Calculated properties

Compound, Symmetry, Case, Functional, Remark, Result, experimental value
Sr5Cu2O8, I4/mmm, "neutral B interstitial, 45-atom cell", MS1, "doubtful: the moment doesn't fit the electron count, so bands are partly filled on this k-mesh", calculated largest energy gap near the Fermi level 0.565 eV; calculated energy separation between the highest filled and lowest empty states 0.000 eV, -
LaZnF5, #15, "neutral interstitial oxygen, 28-site supercell", vdW-DF-cx, -, calculated largest energy gap near the Fermi level 3.312 eV; calculated energy separation between the highest filled and lowest empty states 3.312 eV, -
MgVO3, #63, -, DD-r²SCANH, -, calculated largest energy gap near the Fermi level 5.618 eV; calculated energy separation between the highest filled and lowest empty states 5.618 eV; maximum site-projected spin moment 0.804 μ_B, -
RbSbS2, #2, -, MN15, -, calculated largest energy gap near the Fermi level 3.659 eV; calculated energy separation between the highest filled and lowest empty states 3.659 eV, -
LuF3, #221, "neutral native fluorine interstitial, 32-site supercell", DFT-HSE06, -, calculated largest energy gap near the Fermi level 5.224 eV; calculated energy separation between the highest filled and lowest empty states 3.717 eV; total magnetic moment per cell 1 μ_B; maximum site-projected spin moment 0.494 μ_B, -
MgH4O2I2, #12, "sulfur incorporated on the iodine sublattice, substituted fraction x = 1/6", DFT-PBEsol, -, calculated largest energy gap near the Fermi level 3.546 eV; calculated energy separation between the highest filled and lowest empty states 0.070 eV, -
ZrPt4S5Se5, #8, -, optB88-vdW, -, calculated largest energy gap near the Fermi level 0.447 eV; calculated energy separation between the highest filled and lowest empty states 0.447 eV, -
Li2B2S5, #63, "antimony incorporated on the sulfur sublattice (site 1 of 3), substituted fraction x = 1/30", DFT-PBEsol, -, calculated largest energy gap near the Fermi level 1.324 eV; calculated energy separation between the highest filled and lowest empty states 0.383 eV, -
CsAgTeS3, #14, "lead incorporated on the silver sublattice, substituted fraction x = 1/4", DFT-HSE06, -, calculated largest energy gap near the Fermi level 0.796 eV; calculated energy separation between the highest filled and lowest empty states 0.000 eV, undoped CsAgTeS3 (β-KAgTeS3 type): band gap = 2.4 eV
NaLa2RuO6, #14, -, HISS, not the ground state, calculated largest energy gap near the Fermi level 3.437 eV; calculated energy separation between the highest filled and lowest empty states 3.437 eV; maximum site-projected spin moment 1.934 μ_B, "ordered moment = 1.87 μB (monoclinic double perovskite, for Ru, 4 K, neutron powder diffraction)"
In7AlP4As4, #6, -, DFT-HSE06, -, calculated largest energy gap near the Fermi level 1.036 eV; calculated energy separation between the highest filled and lowest empty states 1.036 eV, -
TiCu3O4, #10, "neutral copper vacancy defect (site 1 of 3), 32-site supercell", DFT-HSE06, "doubtful: the run may have ended in a false, metastable or unconverged electronic or spin state", calculated largest energy gap near the Fermi level 1.625 eV; calculated energy separation between the highest filled and lowest empty states 0.000 eV, "undoped TiCu3O4 (phase not stated): optical gap = 2.15 eV ((Ahν)^1/2 plot, UV-Vis DRS Tauc plot)"
Mg2Cd3S2Se3, #8, "beryllium incorporated on the magnesium sublattice (next to 1 S and 3 Se), substituted fraction x = 1/6", DD-RSH-CAM, -, calculated largest energy gap near the Fermi level 2.592 eV; calculated energy separation between the highest filled and lowest empty states 2.592 eV, -
Lu4Zr3O12, P1, "Sc substituting for Lu (site 4 of 4), 12.5% Sc", DFT-HSE06, -, calculated largest energy gap near the Fermi level 5.969 eV; calculated energy separation between the highest filled and lowest empty states 5.969 eV, -
Cu2GaAlS4, I-42m, "Zn substituting for Cu, 10% Zn", DFT-HSE06, -, calculated largest energy gap near the Fermi level 1.948 eV; calculated energy separation between the highest filled and lowest empty states 0.000 eV, -
Sc2VAlO6, #146, -, MN12-SX, doubtful, calculated largest energy gap near the Fermi level 3.468 eV, -